Calculated properties

We ran DFT (r2SCAN) on Hf1 N4 Th1 Zr1 (Cmc2_1, No. 36) and found that its bulk modulus B is 217 GPa.
When L10 PtZn (P4/mmm) is calculated with DFT (r2SCAN), the mean atomic volume is 14.2 Å³/atom. Experiment gives it a volume of 14.40 Å³/atom (diffraction).
We ran DFT (PBEsol) on Al4 Ga1 Ge1 Ti2 (C2/m, No. 12) and found that its magnetic moment is 0.00 μB per atom.
We ran DFT (r2SCAN) on Mg1 O4 Ta2 (Pnnm, No. 58) and found that its mean atomic volume is 11.1 Å³/atom.
When Hf1 La3 Mg3 Nb1 O12 (Ia-3, No. 206) is calculated with hybrid DFT (HSE06), the calculated energy band gap is 5.37 eV.
When Hf4Zr3SbO16 (P1) is calculated with DFT (r2SCAN), the formation energy is -3.43 eV/atom.
We ran DFT (r2SCAN) on Sc4 Se4 Te1 (I4/m, No. 87) and found that its magnetic moment is 0.00 μB per atom.
We ran DFT (r2SCAN) on N9 Re2 Sr1 W4 (Amm2, No. 38) and found that its calculated energy band gap is 0.00 eV.
When Sb1 Si1 Zr1 (P4/nmm, No. 129) is calculated with DFT (r2SCAN), the mean atomic volume is 20.4 Å³/atom.
We ran DFT (r2SCAN) on a (10-11) slab of Al1 Os1 Ru6 Zr6 (R-3, No. 148) and found that its surface energy is 2.50 J m-2.
We ran DD-RSH-CAM with spin-orbit coupling on CdAl3SiP5 (P21) and found that its calculated energy band gap is 2.66 eV.
When bismuth orthosilicate (I-43d, No. 220) is calculated with r²SCAN+rVV10, the crystal density is 6.87 g/cc, the E_hull (compound itself excluded from the hull) is -18 meV per atom and the cohesion energy is 5.32 eV/atom. When Bi4Si3O12 (I-43d) is measured, the density is 6.6 g/cm³ (eulytite, 298 K).
We ran DFT (r2SCAN) on a (100) slab of Ge1 O6 Si2 (Pnma, No. 62) (against: GaAs) and found that its semilocal ionisation potential IP = E_vac − EV is 8.88 eV and its EA (semi-local DFT) is 4.18 eV.
We ran r²SCAN+rVV10 on a (100) slab of C3 Sc4 (I-43d, No. 220) (remark: may be polar) and found that its surface energy is 2.35 J m-2.
We ran r²SCAN+rVV10 on a (10-11) slab of Be6 I13 K1 (R-3, No. 148) and found that its surface energy is 0.24 J m-2.
We ran r²SCAN+rVV10 on Cr4 P4 Sr3 (I4/mmm, No. 139) and found that its bulk modulus B is 41 GPa.